Simulation summary

With r2SCAN, we obtain for TmRh3C (Pm-3m) (remark: without LO-TO splitting) a highest phonon wavenumber at q = 0 (without LO–TO splitting) of 345 cm⁻¹. With r²SCAN+rVV10, we obtain for CH10AlFN2O6P2 (Cmcm, No. 63) (remark: without LO-TO splitting) a highest phonon wavenumber at q = 0 (without LO–TO splitting) of 3237 cm⁻¹. With r2SCAN, we obtain for chalcopyrite MgSiAs2 (I-42d) (remark: without LO-TO splitting) a highest phonon wavenumber at q = 0 (without LO–TO splitting) of 392 cm⁻¹. With r2SCAN, we obtain for AgTaO3 (Pnma) (remark: has imaginary modes; without LO-TO splitting) a highest phonon wavenumber at q = 0 (without LO–TO splitting) of 928 cm⁻¹. Calculations on LaAg3(CN)6·3H2O (P63/mcm) with r²SCAN+rVV10 (remark: without LO-TO splitting) yield a highest phonon wavenumber at q = 0 (without LO–TO splitting) of 3656 cm⁻¹. Calculations on Co2TiGe (Fm-3m, No. 225) with r2SCAN (remark: without LO-TO splitting) yield a highest phonon wavenumber at q = 0 (without LO–TO splitting) of 267 cm⁻¹. Calculations on SrCa3Ge2 (Pmc21, No. 26) with r2SCAN (remark: without LO-TO splitting) yield a highest phonon wavenumber at q = 0 (without LO–TO splitting) of 219 cm⁻¹. Calculations on CaRh2O4 (Pnma, No. 62) with r2SCAN (remark: without LO-TO splitting) yield a highest phonon wavenumber at q = 0 (without LO–TO splitting) of 662 cm⁻¹. With r2SCAN, we obtain for kalsilite (KAlSiO4) (P63, No. 173) (remark: without LO-TO splitting) a highest phonon wavenumber at q = 0 (without LO–TO splitting) of 1118 cm⁻¹. Calculations on Sr2SnO4 (Cmce, No. 64) with r2SCAN (remark: without LO-TO splitting) yield a highest phonon wavenumber at q = 0 (without LO–TO splitting) of 767 cm⁻¹. Calculations on Ba2TiOF6 (Cc, No. 9) with r2SCAN (remark: without LO-TO splitting) yield a highest phonon wavenumber at q = 0 (without LO–TO splitting) of 910 cm⁻¹. With r²SCAN+U, we obtain for CrB2O4 (C2/c, No. 15) (remark: without LO-TO splitting) a highest phonon wavenumber at q = 0 (without LO–TO splitting) of 1141 cm⁻¹. Calculations on SrLa2O4 (Pnma, No. 62) with r2SCAN (remark: without LO-TO splitting) yield a highest phonon wavenumber at q = 0 (without LO–TO splitting) of 559 cm⁻¹. Calculations on Mn3ClF5 (Cmmm, No. 65) with r²SCAN+U (remark: has imaginary modes; without LO-TO splitting) yield a highest phonon wavenumber at q = 0 (without LO–TO splitting) of 455 cm⁻¹. Calculations on Sr2YMnS5 (Cmc21, No. 36) with r2SCAN (remark: without LO-TO splitting) yield a highest phonon wavenumber at q = 0 (without LO–TO splitting) of 373 cm⁻¹. With r²SCAN+rVV10, we obtain for C8H12Br4 (P21/c) (remark: without LO-TO splitting) a highest phonon wavenumber at q = 0 (without LO–TO splitting) of 3154 cm⁻¹. With r²SCAN+rVV10, we obtain for LaO(NO3) (Pcca, No. 54) (remark: without LO-TO splitting) a highest phonon wavenumber at q = 0 (without LO–TO splitting) of 1590 cm⁻¹. With r2SCAN, we obtain for Dy2(SO3)2(SO4)·2H2O (C2/c, No. 15) (remark: without LO-TO splitting) a highest phonon wavenumber at q = 0 (without LO–TO splitting) of 3657 cm⁻¹. With r²SCAN+rVV10, we obtain for InAsS3 (Pnma, No. 62) (remark: without LO-TO splitting) a highest phonon wavenumber at q = 0 (without LO–TO splitting) of 364 cm⁻¹. With r2SCAN, we obtain for CaBiGaB2O7 (Cmm2) (remark: without LO-TO splitting) a highest phonon wavenumber at q = 0 (without LO–TO splitting) of 1093 cm⁻¹. Calculations on Sc2C (P-3m1, No. 164) with r2SCAN (remark: without LO-TO splitting) yield a highest phonon wavenumber at q = 0 (without LO–TO splitting) of 442 cm⁻¹. Calculations on Cu2HgGeSeS3 (Cm) with r2SCAN (remark: without LO-TO splitting) yield a highest phonon wavenumber at q = 0 (without LO–TO splitting) of 362 cm⁻¹. With r2SCAN, we obtain for Na5Al(PO4)2F2 (P-3, No. 147) (remark: without LO-TO splitting) a highest phonon wavenumber at q = 0 (without LO–TO splitting) of 1158 cm⁻¹. Calculations on C4H10CdCl4F6N2 (C2/c, No. 15) with r²SCAN+rVV10 (remark: without LO-TO splitting) yield a highest phonon wavenumber at q = 0 (without LO–TO splitting) of 3204 cm⁻¹. With r²SCAN+rVV10, we obtain for C2H12F6N2Si (Pnnm) (remark: without LO-TO splitting) a highest phonon wavenumber at q = 0 (without LO–TO splitting) of 3371 cm⁻¹. Calculations on La2MgSnO6 (P21/c, No. 14) with r2SCAN (remark: without LO-TO splitting) yield a highest phonon wavenumber at q = 0 (without LO–TO splitting) of 655 cm⁻¹. In experiments on it, the highest zone-centre phonon is 668.6 cm⁻¹ (powder, Raman). Calculations on BaCaLaBiO6 (P42/nnm, No. 134) with r2SCAN (remark: has imaginary modes; without LO-TO splitting) yield a highest phonon wavenumber at q = 0 (without LO–TO splitting) of 640 cm⁻¹. Calculations on Ba5Si8O21 (C2/c, No. 15) with r2SCAN (remark: has imaginary modes; without LO-TO splitting) yield a highest phonon wavenumber at q = 0 (without LO–TO splitting) of 1188 cm⁻¹. Calculations on ZrGeO4 (I41/amd, No. 141) with r2SCAN (remark: without LO-TO splitting) yield a highest phonon wavenumber at q = 0 (without LO–TO splitting) of 908 cm⁻¹. Experiment gives ZrGeO4 (I41/a) a highest zone-centre phonon of 802 cm⁻¹ (powder, Raman spectroscopy). With r2SCAN, we obtain for Cd2(SO4)(OH)2 (C2/c, No. 15) (remark: without LO-TO splitting) a highest phonon wavenumber at q = 0 (without LO–TO splitting) of 3655 cm⁻¹. With r2SCAN, we obtain for Mg2OSe (Pmmn, No. 59) (remark: without LO-TO splitting) a highest phonon wavenumber at q = 0 (without LO–TO splitting) of 553 cm⁻¹. Calculations on FeTh2Se5 (C2/c, No. 15) with r2SCAN (remark: without LO-TO splitting) yield a highest phonon wavenumber at q = 0 (without LO–TO splitting) of 207 cm⁻¹.